Calculated properties

* Cr3C2 in Pnma: r²SCAN+rVV10 cohesive energy (E$_c$) 5.37 eV per atom [observed: cohesive energy 5.59 eV per atom (from measured formation heat and elemental cohesive energies)]
* Cr$_2$S$_3$O$_{12}$ in R$\bar{3}$: r²SCAN+U length of lattice vector a 8.139 Å, c 22.098 Å [observed: a = 8.124, c = 21.944 Å (diffraction)]
* 3R-GaAgO$_2$: revPBE K$_0$ 126 GPa [observed: bulk modulus 169 GPa (3-layer polytype, powder, synchrotron XRD to 9.7 GPa)]
* barium zinc fluoride BaZnF$_4$ in Cmc2$_1$: PBEsol elastic stiffness constant C$_{33}$ 79.1 GPa, elastic stiffness constant C$_{44}$ 18.0 GPa, elastic stiffness constant C$_{66}$ 27.9 GPa
* NaBH$_4$ in P4$_2$/nmc: vdW-DF2 formation energy from the elements -0.43 eV per atom [observed: NaBH4 (Fm-3m): formation enthalpy -188.6 kJ/mol (298 K)]
* LaB6 in Pm-3m: PBEsol, at 300 K with vibrations, on the crystal relaxed again in that volume 10.2 Å³ per atom [observed: volume 10.26 Å³/atom (diffraction)]
* monoclinic W$_{18}$O$_{49}$: revPBE+D3 volume 13.4 Å³ per atom [observed: volume 13.16 Å³/atom (diffraction)]
* L12-ordered Pt$_3$Cr: r2SCAN length of lattice vector a 3.915 Å [observed: a = 3.874 Å (quoted Cr-Cr distance along the cube edge)]